Calculated properties

Formula, Symmetry, System, Theory, Remark, Result, observed
Ca2CdO3, No. 164, -, PBEsol, -, volume 13 Å³ per atom, -
WOF3, No. 63, +1.6% biaxial strain in the (100) plane, HSE06, -, calculated band gap 0.0 eV, -
HfZrSi2As2, No. 99, on the lattice of HfZrGe2As2, r²SCAN, -, calculated band gap 0.0 eV, -
MgV2O6, No. 12, "-3.6% uniaxial strain along [100], other dimensions held", PBEsol, -, long-wavelength refractive index (mean over directions) 2.054, -
open-framework Si (Si24), -, -, EDIP (force field), without LO-TO splitting, highest zone-center phonon 587 cm⁻¹, "Si (Fd-3m): highest zone-centre phonon = 521 cm⁻¹ (at room temperature, by Raman spectroscopy)"
Pd2Ni, No. 139, -, r²SCAN, -, volume 14 Å³ per atom, -
Pb2AlTaO6, No. 225, -, SevenNet-l3i5 (machine-learned potential), -, lowest optical phonon at the zone centre (negative if imaginary) 34.17 cm⁻¹, -
Ag2AlSn, No. 123, -, LDA, -, calculated band gap 0.0 eV, -